Simulation summary

Formula & Space group & System & Functional & Remark & Result & measured \\
\hline
monoclinic GaLuO$_{3}$ & Cm, No. 8 & - & PBE+D4 & without LO-TO splitting & top zone-centre optical mode 735 cm-1 & - \\
rhombohedral Al$_{2}$LuLaO$_{6}$ & R32, No. 155 & - & revTPSS & - & calculated electronic band gap 4.99 eV & - \\
hexagonal Ru$_{2}$Sc & P6$_{3}$/mmc, No. 194 & - & r²SCAN & - & cell volume per atom 16.2 Å^3/atom & - \\
tetragonal HfTi$_{2}$C$_{3}$ & I4/mmm, No. 139 & - & GGA-PBEsol & - & formation energy from the elements -0.90 eV per atom & - \\
rhombohedral Mn$_{3}$CdLi$_{2}$O$_{8}$ & R$\bar{3}$m, No. 166 & - & PBE+U & - & maximum spin magnetic moment on a single atom 3.101 μ_B & - \\
HgSO4 & Pmn21 & - & GGA-PBEsol & - & ρ 6.393 g/cm^3; mean nearest-neighbor separation 1.612 angstrom; lattice parameter a 6.565 angstrom; b 4.820 angstrom; cell parameter along the c axis 4.870 angstrom; mean Hg-site bond distance (CN = 6) 2.442 angstrom & density = 6.47 g/cm³, a = 6.581, b = 4.785, c = 4.821 Å (diffraction, on the paper's own axes) \\
monoclinic Nb$_{2}$HfGeO$_{8}$ & Cm, No. 8 & - & SevenNet-0 (machine-learned potential) & - & formation energy from the elements -2.52 eV per atom & - \\
cubic SbNi$_{6}$PO$_{12}$ & F$\bar{4}$3m, No. 216 & - & PBE+U & - & net spin moment 0.50 Bohr magnetons per atom & - \\
monoclinic RuOsAs$_{4}$ & P2/m, No. 10 & -1.5% [001] uniaxial strain & GGA-PBE & - & lattice parameter a 5.507 angstrom; b 3.031 angstrom; cell parameter along the c axis 6.152 angstrom; ρ 9.556 g/cm^3; mean nearest-neighbor separation 2.443 angstrom; d$_{min}$(As–first shell) 2.440 angstrom & - \\
CaSrHf2O6 & P4/mmm & - & HSE06@PBE & - & calculated electronic band gap 5.58 eV & - \\
monoclinic Mo$_{3}$WN$_{4}$ & C2/m, No. 12 & biaxially strained by +1.2% in the (100) plane & r²SCAN & - & electronic DOS in a window of about ±0.2 eV centered on the Fermi energy 0.402 states/eV per atom; strain energy 5.589 meV atom⁻¹; average in-plane stress (σ$_{xx}$ + σ$_{yy}$)/2 (tensile > 0) 7.545 GPa & - \\
trigonal HgCd$_{2}$F$_{6}$ & P$\bar{3}$m1, No. 164 & - & GGA-PBEsol & - & formation energy from the elements -1.91 eV per atom & - \\
monoclinic MoHfO$_{5}$ & Pm, No. 6 & - & HSE06@PBE & - & calculated electronic band gap 2.10 eV & - \\
hexagonal GeSe & P6$_{3}$mc, No. 186 & at p = 2 GPa & GGA-PBE & - & cell volume per atom 27.5 Å^3/atom & GeSe (Pnma) at ambient pressure: volume = 22.57 Å³/atom (diffraction) \\
Hf2Ta3C5 & R-3m & +1% uniaxial strain along [1-100] & RPBE & - & electronic DOS in a window of about ±0.2 eV centered on the Fermi energy 0.257 states/eV per atom; strain energy 1.737 meV atom⁻¹; σ (uniaxial, tension positive) 4.613 GPa & - \\
B1 InSb & - & - & r²SCAN & doubtful: the k-mesh, or the interpolation on it, may be too coarse & electronic DOS in a window of about ±0.2 eV centered on the Fermi energy 0.611 states/eV per atom; average Fermi velocity 9.806 10⁵ m/s & - \\
Pb$_{3}$CdO$_{4}$ & - & sheet, biaxial in-plane strain ε = +0.8% & rev-vdW-DF2 & doubtful & VBM depth below vacuum 4.30 eV & - \\
thiospinel Ir$_{2}$CuS$_{4}$ & Fd$\bar{3}$m, No. 227 & biaxially strained by -1.5% in the (001) plane & PET-OMAD-S (machine-learned potential) & - & strain energy 4.348 meV atom⁻¹; average in-plane stress (σ$_{xx}$ + σ$_{yy}$)/2 (tensile > 0) -2.993 GPa & - \\
cubic Co$_{2}$Si & Fm$\bar{3}$m, No. 225 & - & PET-OMat-S (machine-learned potential) & - & min. optical phonon freq. at Γ (imag. as negative) 236.6 cm-1 & - \\
wurtzite GaAs & - & - & PET-OMAD-S (machine-learned potential) & - & cell volume per atom 22.7 Å^3/atom & GaAs (F-43m): volume = 22.59 Å³/atom (diffraction) \\
BaNbO2S & P4/mmm & - & DFT-LDA & - & ρ 5.989 g/cm^3; mean nearest-neighbor separation 2.299 angstrom; lattice parameter a 4.120 angstrom; cell parameter along the c axis 4.806 angstrom; mean Ba-site bond distance (CN = 12) 3.081 angstrom & - \\
monoclinic Al$_{2}$Ni$_{3}$Sb$_{2}$ & Cm, No. 8 & under +2.4% shear between [001] and [010] & GGA-PBE & - & mean nearest-neighbor separation 2.496 angstrom; d$_{min}$(Al–first shell) 2.458 angstrom; longest center-to-vertex distance in the Al coordination polyhedron 3.185 angstrom & - \\
TiSe$_{2}$ & - & sheet & RPBE & - & electronic DOS in a window of about ±0.2 eV centered on the Fermi energy 0.236 states/eV per atom; mean in-plane stiffness (2D Young's modulus) 58.98 N/m & - \\
hexagonal Co$_{6}$WTa & P$\bar{6}$m2, No. 187 & biaxially strained by -3.6% in the (11$\bar{2}$0) plane & RPBE & - & electronic DOS in a window of about ±0.2 eV centered on the Fermi energy 0.909 states/eV per atom & - \\